DFT results

rock-salt caesium fluoride [Fm-3m], based on the r2SCAN crystal structure; mBJ; theoretical least direct gap 7.61 eV
tetragonal SCOC [I4/mmm]; r2SCAN+rVV10, with HSE06's ε∞; static permittivity 9.2 [expt.: static permittivity 8.3 (quoted experimental value)]
Sc5Sn3 [P63/mcm]; revPBE+D3; volume 22.3 Å³ per atom [expt.: volume 22.85 Å³/atom (diffraction)]
CsSmGeSe4 [P212121]; vdW-DF-cx; lattice constant a 6.666 Å; lattice constant b 7.048 Å; lattice constant c 18.238 Å [expt.: a = 6.707, b = 7.067, c = 18.334 Å (298 K, diffraction, on the paper's own axes)]
AlB2-type lutetium diboride; DFT (PBEsol); volume 10.9 Å³ per atom [expt.: volume 11.26 Å³/atom (diffraction)]
CeRh3 [Pm-3m]; DFT (PBE); lattice constant a 4.060 Å [expt.: a = 4.012 Å (Cu3Au type)]
Be2(BO3)(OH) [Pbca]; HSE06 hybrid DFT; lattice constant a 4.420 Å; lattice constant b 9.833 Å; lattice constant c 12.186 Å [expt.: a = 4.434, b = 9.754, c = 12.231 Å (diffraction, on the paper's own axes)]
rhombohedral elemental bismuth [R-3m]; LAK; elastic constant C33 17.3 GPa; elastic constant C44 4.8 GPa; elastic constant C66 17.7 GPa [expt.: C33 37.9 GPa (290 K, ultrasonic pulse echo overlap), C44 11.3 GPa (single crystal, 293 K, ultrasonic), C66 19.4 GPa (single crystal, 301 K)]
tetragonal hafnium germanate [I4_1/a]; DFT (PBE); theoretical least direct gap 4.08 eV
monoclinic Ba3Sr2Ti5O15 [C2/m]; r2SCAN meta-GGA; cohesive energy 6.45 eV per atom
monoclinic lithium trivanadate [P2_1/m]; LAK; lattice constant a 6.689 Å; lattice constant b 3.560 Å; lattice constant c 11.813 Å; cell angle β 104.46 degrees
rhombohedral Sc3CrO6 [R-3]; rev-vdW-DF2 (remark: without LO-TO splitting); top optical phonon 674 cm⁻¹